1. In3AlN4 in Pm, -1.5% biaxial strain in the (100) plane: PBE+D3 direction-averaged hole mass m<sub>h</sub> (harmonic mean) 0.210 m_0
2. Sr2IrVO6 in I4/m: RPBE calculated smallest valence-to-conduction band gap at the same k-point 0.268 eV
3. Ge<sub>2</sub>Sb<sub>2</sub>Te<sub>5</sub> (GST) in R3m, rhombohedral: r2SCAN+rVV10 calculated VBM–CBM gap 0.2 eV; vs measured: Ge2Sb2Te5 (alloy, P-3m1): optical gap 0.5 eV (optical absorption edge)
4. KCdI2Br in P4/mmm: AM05 atomic volume 39 A^3/atom
5. InB<sub>2</sub>AlN<sub>4</sub> in P-4m2, tetragonal: DFT-LDA E<sub>form</sub> -0.8 eV atom⁻¹
6. Ge<sub>5</sub>Si<sub>11</sub> in Pm, monoclinic: r2SCAN meta-GGA unit-cell parameter a 6.739 Å, unit cell dimension b 3.896 Å, unit-cell parameter c 12.91 Å, ρ<sub>calc</sub> 3.345 g cm⁻³, ⟨d<sub>NN</sub>⟩ 2.370 Å, β (conventional cell) 100.1 deg
7. intermetallic CoAg in P-6m2, hexagonal: SevenNet-0 (machine-learned potential) atomic volume 15 A^3/atom
8. Mn<sub>2</sub>OS in R-3m, rhombohedral, NM calculation: r2SCAN meta-GGA calculated VBM–CBM gap 0.0 eV
9. intermetallic TiCo in P-6m2, hexagonal: LAK density of states within about 0.2 eV of the Fermi energy 1.326 states/eV per atom, average Fermi velocity 2.267 10⁵ m/s
10. Al<sub>3</sub>PSb<sub>2</sub> in Imm2, orthorhombic, lattice parameters set to Ga<sub>3</sub>PSb<sub>2</sub> values: DFT-LDA Debye temperature Θ<sub>D</sub> from the average sound velocity 347.7 K
11. CsLiCrO<sub>4</sub> (cesium lithium chromate) in F-43m, cubic, (111) plane strained biaxially by +3%: AM05 effective mass of electrons 3.71 m_0
12. intermetallic RuCu<sub>2</sub>Al in P4/mmm, tetragonal: MACE-MPA-0 (machine-learned potential) E<sub>form</sub> 0.0 eV atom⁻¹
13. Sr<sub>2</sub>Hf<sub>2</sub>SiCl<sub>5</sub> in Immm, orthorhombic, (010) plane strained biaxially by +1%, remaining dimensions unchanged: MACE-MPA-0 (machine-learned potential) strain energy 1.508 meV per atom, average in-plane normal stress (+ tensile, − compressive) 0.958 GPa
14. Sn<sub>3</sub>CGe<sub>2</sub> in Cm, monoclinic: vdW-DF-cx atomic volume 25 A^3/atom
15. Hf<sub>2</sub>TiC<sub>2</sub>N in I4mm, tetragonal: PET-MAD-S 1.6 (machine-learned potential) stiffness matrix element C44 149.8 GPa, polycrystalline Poisson's ratio ν (Hill average) 0.186, longitudinal sound velocity v<sub>l</sub> (polycrystalline) 6.512 km/s, polycrystalline transverse sound velocity 4.042 km/s, Debye temperature Θ<sub>D</sub> from the average sound velocity 587.5 K
16. intermetallic CoAgCu<sub>2</sub> in P4/mmm, tetragonal: DFT (PBEsol) density of states within about 0.2 eV of the Fermi energy 0.820 states/eV per atom, spin polarization around the Fermi energy -67.92 %, largest atomic spin magnetic moment 1.637 Bohr magnetons
17. CdZn<sub>3</sub>S<sub>2</sub>Te<sub>2</sub> in P-4m2, tetragonal, (001) plane strained biaxially by +1.6%: PBE+D3 direction-averaged hole mass m<sub>h</sub> (harmonic mean) 0.238 m_0, strain energy 2.247 meV per atom, average in-plane normal stress (+ tensile, − compressive) 0.921 GPa
18. Ni<sub>2</sub>Ti<sub>2</sub>N<sub>3</sub>F<sub>3</sub> in R3, rhombohedral, (0001) plane strained biaxially by +2%, remaining dimensions unchanged: DFT (PBE) net spin moment 0.4 μB per atom
19. W2Ag in Fmmm: EAM (force field) (remark: without LO-TO splitting) top zone-centre optical mode 200 cm^-1
20. titanium dioxide(B) in C2/m, monoclinic, -3% strain along the [010] axis, no transverse cell relaxation: GFN1-xTB (tight binding) (remark: doubtful) effective mass of electrons 2.26 m_0; vs measured: unstrained TiO2 (anatase, I41/amd): electron mass 1 m_e (smallest effective mass, slightly oxygen-deficient)
21. zinc-blende CdTe in F-43m, +1.5% shear strain between [110] and [001]: PBE+D3(BJ) calculated smallest valence-to-conduction band gap at the same k-point 0.710 eV; vs measured: unstrained CdTe (F-43m): band gap 1.51 eV (single crystal, 300 K, optical absorption)
22. lead germanide (Pb<sub>3</sub>Ge<sub>5</sub>) in Pm, monoclinic: PET-OMat-S (machine-learned potential) (remark: without LO-TO splitting) top zone-centre optical mode 234 cm^-1
23. magnesium cadmium mercury selenide (MgCd<sub>2</sub>Hg<sub>3</sub>Se<sub>6</sub>) in P3m1, trigonal, uniaxial strain ε = +2% along [1-100]: DFT (PBEsol) strain energy 1.288 meV per atom, uniaxial stress (+ tensile, − compressive) 0.819 GPa
24. V2Te3 in R-3: HSE06 hybrid DFT calculated VBM–CBM gap 0.0 eV
25. monoclinic hafnium oxide in P2<sub>1</sub>/c, monoclinic: r2SCAN meta-GGA (remark: doubtful: it includes the strain energy of another functional's geometry) E<sub>form</sub> -3.9 eV atom⁻¹; vs measured: formation enthalpy -1144.7 kJ/mol (monoclinic, 298 K)
26. PbSnF2I2 in P4mm: DFT (PBEsol) (remark: doubtful: it includes the strain energy of another functional's geometry) E<sub>form</sub> -1.5 eV atom⁻¹
27. intermetallic LiAu<sub>3</sub> in I4/mmm, tetragonal, (001) plane strained biaxially by +2.25%: PET-MAD-S 1.6 (machine-learned potential) atomic volume 17 A^3/atom; vs measured: unstrained LiAu3 (Pm-3m): volume 15.68 Å³/atom (diffraction)
28. CaGa<sub>2</sub>GeO<sub>6</sub> in R-3, rhombohedral, under 3 GPa pressure: DFT (PBEsol) effective mass of electrons 0.36 m_0
29. KNa2SbI6 in P4/m: PBE+D3(BJ) E<sub>form</sub> -1.1 eV atom⁻¹
30. FeSb3 in Im-3: r2SCAN meta-GGA net spin moment 0.2 μB per atom
31. Ca2ScTaO6 in I4/m: DFT (PBE) atomic volume 13 A^3/atom
32. HgClI in P-4m2, tetragonal: DFT-LDA (remark: doubtful: it relaxed to a cell whose proportions differ from the given one's by over 8%) calculated smallest valence-to-conduction band gap at the same k-point 0.872 eV